{"compound": "BeMg3S4", "space_group": "I-42m", "method": "TASK", "theoretical energy gap [eV]": 5.1}
{"compound": "Mg2Zn3Se3Te2", "space_group": "R3m", "method": "DD-PBE0+SOC", "theoretical energy gap [eV]": 1.5}
{"compound": "CsRbSn2O3", "space_group": "R-3m", "system": "at 1.5 GPa", "method": "r2SCAN+rVV10", "theoretical energy gap [eV]": 1.1}
{"compound": "vacancy-ordered double perovskite cesium hexabromotitanate", "method": "TM", "theoretical energy gap [eV]": 1.7, "experiment": "optical gap = 1.88 eV (powder, indirect optical onset)"}
{"compound": "Ca3Al2Te6", "space_group": "R3", "method": "HSE06", "theoretical energy gap [eV]": 1.5}
{"compound": "MnHfSb2", "space_group": "P-3m1", "method": "WC", "theoretical energy gap [eV]": 0.0}
{"compound": "WS3", "space_group": "P4/ncc", "method": "HSE06+D3", "theoretical energy gap [eV]": 1.8}
{"compound": "CsMgN3O6", "space_group": "R3", "method": "GGA-PBEsol", "theoretical energy gap [eV]": 2.7}